First-principles data

PBEsol+D3(BJ) gives a nanosheet of SnTeS4 in Pmn2_1, orthorhombic (N = 4 layers) an electron affinity of 5.20 eV.
In the lab, GeSe (Pnma) shows an electron affinity of 4.27 eV (ionisation energy less the band gap). HSE06 hybrid DFT gives a nanosheet of GeSe in R-3m, rhombohedral (N = 3 layers) (remark: doubtful) an electron affinity of 3.34 eV.
HSE06 hybrid DFT gives the (001) face of SrHN in Cmcm, orthorhombic (thickness t = 16.3 Å) an electron affinity of 1.06 eV.
HISS+SOC predicts that the (100) face of RaAgSF in P4/nmm, tetragonal (thickness t = 4.3 Å) has an electron affinity of 2.46 eV.